TaVSe$_5$ (I4mm), at 1 GPa | PBE | density of states within about 0.2 eV of the Fermi level: 0.669 states/eV per atom
Ti$_2$TaVSi$_4$ (Pmmm) | WC | density of states within about 0.2 eV of the Fermi level: 0.545 states/eV per atom
ordered SrHf$_{0.5}$Zr$_{0.5}$O$_3$ (Fm$\bar{3}$m) | HSE06 | computed smallest direct gap: 5.117 eV
SrHgF$_3$ (R3c) | PET-MAD-S 1.6 (machine-learned potential) | volume: 19.0 Å³ per atom
PdCo (R$\bar{3}$m), -1.5% biaxial strain in the (0001) plane | MEAM (force field) (remark: not the ground state) | energy relative to the unstrained cell: 6.205 meV/atom | mean in-plane stress, positive in tension: -5.249 GPa
KFe$_3$Al$_8$O$_{17}$ (Cm) | PBE+U | magnetic moment: 0.17 μB per atom
Sc$_2$InN$_3$ (P$\bar{3}$m1), +2% biaxial strain in the (10-10) plane | r²SCAN | lattice constant c: 15.96 Å | density: 5.623 g/cm³ | mean distance to the nearest neighbour: 2.255 Å | shortest distance from N to its first shell of neighbours: 2.238 Å | longest distance from N to its first shell of neighbours: 2.359 Å | strain normal to the (10-10) plane: -1.024 %
TiSnSi$_2$O$_8$ (P$\bar{4}$m2) | HSE03 | computed smallest direct gap: 5.151 eV
fluorite-type NiSi$_2$, +2.4% biaxial strain in the (001) plane | GFN1-xTB (tight binding) | energy relative to the unstrained cell: 0.719 meV/atom | mean in-plane stress, positive in tension: 0.489 GPa
LaPt3B (P6/mmm) | PBEsol | formation energy: -0.70 eV per atom
TlScS2 (P63/mmc), +1% biaxial strain in the (0001) plane | LDA | volume: 21.8 Å³ per atom
ThSb$_2$ (P4/nmm) | r²SCAN | density: 8.833 g/cm³ | mean distance to the nearest neighbour: 3.192 Å | lattice constant a: 4.413 Å | lattice constant c: 9.180 Å | mean distance from the Sb site to its first shell of neighbours: 3.240 Å; vs measured: a = 4.35, c = 9.17 Å (Fe2As type)
SnNiPF (P4/mmm), at 8 GPa | LDA | magnetic moment: 0.17 μB per atom
chalcopyrite-type ZnSnP$_2$ | MACE-MPA-0 (machine-learned potential) | volume: 23.4 Å³ per atom
HfZrO4 (I41/a), +4.5% biaxial strain in the (001) plane, other dimensions held | HSE06@PBE | computed band gap: 5.51 eV
ordered In$_{0.25}$Ga$_{0.75}$Se$_{0.5}$S$_{0.5}$ (P3m1), at 1.5 GPa | SevenNet-0+D3(BJ) (machine-learned potential) | volume: 23.4 Å³ per atom
FePd (Pm-3m) | WC (remark: not the ground state) | magnetic moment: 1.71 μB per atom; vs measured: Fe0.5Pd0.5 (alloy, Fm-3m): saturation moment per atom 1.586 μB
ScInO$_3$ (R3c), -3% biaxial strain in the (0001) plane | PBE | volume: 12.2 Å³ per atom
PdNiAu$_2$Sn$_4$ (P$\bar{3}$m1) | MACE-MPA-0 (machine-learned potential) | bulk modulus: 85 GPa
BaPbTi$_2$O$_6$ (Pm) | PBEsol | electron effective mass: 0.81 electron masses
3R-CuInO$_2$, -3% uniaxial strain along [0001] | GW (G₀W₀@PBE) | computed band gap: 1.47 eV
ZnSb$_4$ (P2$_1$/c) | PBE | computed band gap: 0.00 eV
Eu$_2$HgIn (Fm$\bar{3}$m) | LDA (remark: doubtful) | density of states within about 0.2 eV of the Fermi level: 0.659 states/eV per atom | spin polarisation near the Fermi level: -2.80 %
Hg$_2$BiBr (R$\bar{3}$m), at 2 GPa | LDA | volume: 26.6 Å³ per atom
NiAs-type MoN | optB88-vdW (remark: doubtful: it includes the strain energy of another functional's geometry) | formation energy: -0.33 eV per atom; vs measured: MoN (phase not stated): formation enthalpy -70 kJ/mol, or -0.363 eV/atom
ordered GaP$_{0.5}$Sb$_{0.5}$ (P3m1), -1% biaxial strain in the (0001) plane | BLYP | volume: 26.9 Å³ per atom
Sr$_3$Zr$_2$SnO$_9$ (P4/mmm) | SevenNet-l3i5 (machine-learned potential) | volume: 14.5 Å³ per atom
Zn4SSe2Te (P3m1) | PBE (remark: doubtful: the gap is so narrow that the bands may be inverted) | hole mass (harmonic mean over directions): 0.248 m_e
wurtzite GaN (P63mc), at 9 GPa | GLLB-SC | computed band gap: 3.34 eV; vs measured: GaN (wurtzite, P63mc) at ambient pressure: band gap 3.4 eV (at Γ)
NbFeSb (F$\bar{4}$3m) | PBEsol | lattice constant a: 5.887 Å | density: 8.807 g/cm³ | mean distance to the nearest neighbour: 2.549 Å; vs measured: a = 5.95 Å (half-Heusler)
SnSi3S8 (C2), +1.8% shear strain between [010] and [001] | PW91 (remark: doubtful) | hole mass (harmonic mean over directions): 1.525 m_e
TlPb$_3$ (Fm$\bar{3}$m) | LAK | density of states within about 0.2 eV of the Fermi level: 0.577 states/eV per atom